Computed values

Task: estimate the PET-OMat-S (machine-learned potential) result for As₂GaIn₃Sb₂ [Amm2] (biaxial ε∥ = -1%, (010) plane).
Answer: elastic strain energy 1.814 meV/atom and avg. in-plane stress (+ = tension) -0.922 GPa

Q: What does GGA-PBEsol give for scheelite-type CaMoO₄ (biaxial ε∥ = +2%, (001) plane)?
A: The volume is 13.1 Å^3/atom.
As measured, unstrained CaMoO4 (I41/a) has a volume of 12.98 Å³/atom (diffraction).

Q: What does DD-r²SCANH give for MgTe₄Y₂ [R3̄m]?
A: The calculated band gap is 2.02 eV.

Task: estimate the GGA-PBEsol result for CuMnSn [I4mm] (at p = 8 GPa).
Answer: a-axis lattice constant 3.131 Å, c 8.849 Å, ρ_calc 9.079 g/cm3, nearest-neighbor distance averaged over all atoms 2.599 Å and avg. NN distance at the Mn site (10 neighbors) 2.709 Å

Q: What does r²SCAN+D3(BJ) give for C₁₀H₁₀Cl₄N₂Pt [C2/m] (at p = 2 GPa)?
A: The volume is 10.6 Å^3/atom.
In experiments on C10H10Cl4N2Pt (C2/m) at ambient pressure, the volume is 11.74 Å³/atom (173 K, diffraction).

Task: estimate the HSE06+D3 result for 3R-CCl₂Lu₂ (at p = 3 GPa).
Answer: volume 19.3 Å^3/atom

Q: What does TASK give for CoSiTa [P4/nmm]?
A: The N(E) within ~0.4 eV of EF is 0.496 states/eV per atom.

Task: estimate the r²SCAN result for Mn₆PdPt [Fm3̄m] (remark: doubtful).
Answer: volume 15.4 Å^3/atom

Task: estimate the rigid-ion Morse (force field) result for NiO₃Zn₂ [P3̄m1].
Answer: Hill shear modulus 114.5 GPa, VRH-averaged elastic modulus E 286.4 GPa, elastic stiffness c11 347.8 GPa, elastic stiffness c12 116.4 GPa, elastic stiffness c13 110.8 GPa and elastic stiffness c33 353.4 GPa

Task: estimate the GW (G₀W₀@PBEsol) result for Ba2Si3O8 [P21] (-1.5% biaxial strain in the (001) plane).
Answer: calculated band gap 6.77 eV

Q: What does MACE-MPA-0 (machine-learned potential) give for Pb₂SeTe [R3̄m]?
A: The total-energy difference E − E(ordered P4/mmm) is -30.01 meV/atom.

Task: estimate the r²SCAN result for Cd4STe3 [P3m1].
Answer: formation energy from the elements -0.58 eV/atom

Task: estimate the EAM (force field) result for Co₅NiPt₂ [R3m].
Answer: lowest optical-branch frequency at the BZ center (negative for an imaginary mode) 33.85 cm⁻¹

Task: estimate the SCAN0 result for HfSe₃Sr [Amm2] (at the lattice parameters of BaHfSe₃).
Answer: calculated Eg (direct) 2.424 eV and median optical transition energy 5.149 eV

Task: estimate the PBEsol+D3 result for Cs₃PS₂Se [Cc] (remark: doubtful: it includes the strain energy of another functional's geometry).
Answer: E − E(Cm order, 67% unlike pairs) -0.984 meV/atom

Task: estimate the r²SCAN result for AsSe₄Tl₃Zn [P1] (biaxial ε∥ = -0.5%, (001) plane).
Answer: elastic strain energy 0.291 meV/atom and avg. in-plane stress (+ = tension) -0.275 GPa

Q: What does M06-2X give for Al₂InN₄Y [P3m1] (biaxial ε∥ = -3%, (0001) plane)?
A: The calculated band gap is 5.17 eV.

Q: What does rigid-ion Morse (force field) give for Sr3ZnO4 [Pm-3m]?
A: The bulk elastic modulus is 82 GPa.

Q: What does MS2 give for Cd₃MgS₂Te₂ [Pmm2] (biaxial ε∥ = +1.6%, (100) plane) (remark: doubtful)?
A: The directional harmonic mean hole mass ⟨1/mh*⟩⁻¹ is 0.343 m_0.

Task: estimate the HSE06 result for Ga₃Se₂ [R3̄m].
Answer: N(E) within ~0.2 eV of EF 0.219 states/eV per atom

Q: What does r²SCAN give for Mn3PdNi4 [I4/mmm] (remark: doubtful: it includes the strain energy of another functional's geometry)?
A: The formation energy from the elements is -0.09 eV/atom.

Q: What does r²SCAN+D3(BJ) give for Se₃Sn₄Ta₄Te [I4mm] (biaxial ε∥ = +2%, (001) plane)?
A: The N(E) within ~0.4 eV of EF is 0.381 states/eV per atom and the avg. in-plane stress (+ = tension) is 3.346 GPa.

Task: estimate the r²SCAN+D3(BJ) result for CH4N2Se [P-421m] (+2% biaxial strain in the (001) plane) (remark: doubtful).
Answer: directional harmonic mean hole mass ⟨1/mh*⟩⁻¹ 2.307 m_0

Task: estimate the r²SCAN result for CsCl-type PbSe (at p = 6 GPa).
Answer: volume 24.4 Å^3/atom
In the lab, PbSe (Fm-3m) at ambient pressure shows a volume of 28.45 Å³/atom (120 K, diffraction).

Task: estimate the PET-OMAD-S (machine-learned potential) result for Li₃PSe₄ [I4̄2m].
Answer: bulk elastic modulus 29 GPa

Q: What does HSE06 give for BaCu2TiS4 [I222]?
A: The calculated Eg (direct) is 1.729 eV and the directional harmonic mean hole mass ⟨1/mh*⟩⁻¹ is 0.534 m_0.

Task: estimate the HISS result for C₂₀H₁₆Br₂ [P1̄] (biaxial ε∥ = +0.75%, (001) plane) (remark: doubtful).
Answer: directional harmonic mean hole mass ⟨1/mh*⟩⁻¹ 5.553 m_0

Task: estimate the TPSS result for Zn3Pb5Se4Te4 [Cm] (remark: doubtful: it includes the strain energy of another functional's geometry).
Answer: formation energy from the elements -0.35 eV/atom

Q: What does PET-OMat-S (machine-learned potential) give for UCoGa5 [P4/mmm]?
A: The lowest optical-branch frequency at the BZ center (negative for an imaginary mode) is 98.45 cm⁻¹.

Q: What does HSE06 give for BaIO₆Rh [P312] (remark: doubtful: two programs disagree under PBEsol)?
A: The a-axis lattice constant is 5.207 Å and the nearest-neighbor distance averaged over all atoms is 1.988 Å.

Q: What does r²SCAN give for Co₆Ga₄LiZn [I4/mmm] (biaxial ε∥ = -0.5%, (100) plane)?
A: The volume is 11.2 Å^3/atom.

Task: estimate the GGA-PBEsol result for Al₃As₆Ga₂In [P3m1] (+0.8% axial strain in the [112̄0] direction).
Answer: volume 23.9 Å^3/atom